Simulation summary

According to DFT-PBEsol, alpha-CsCl in Pm-3m (at 4.5 GPa) has a shear modulus (VRH average) of 20.65 GPa, a Young's modulus (Voigt–Reuss–Hill average) of 52.93 GPa, a single-crystal elastic constant C11 of 62.26 GPa, a single-crystal elastic constant C12 of 29.54 GPa and a single-crystal elastic constant C44 of 24.12 GPa. Experimentally, CsCl (Pm-3m) at ambient pressure has a shear modulus of 10.1 GPa (298 K, Hill average of single-crystal elastic constants, ultrasonic), a C11 of 36.7 GPa (single crystal, 300 K), a C12 of 9.2 GPa (single crystal, 293 K, ultrasonic) and a C44 of 8.07 GPa. Experimentally, CsCl (cubic, Pm-3m) at ambient pressure has a Young's modulus of 25 GPa (293 K, polycrystal average from single-crystal data).
According to PET-OMat-S (machine-learned potential), trigonal MoAlN₂ in P3m1, No. 156 has a shear modulus (VRH average) of 72.58 GPa, a Young's modulus (Voigt–Reuss–Hill average) of 195.3 GPa, a single-crystal elastic constant C11 of 282.7 GPa, a single-crystal elastic constant C12 of 194.2 GPa, a single-crystal elastic constant C13 of 114.6 GPa and a single-crystal elastic constant C33 of 501.5 GPa.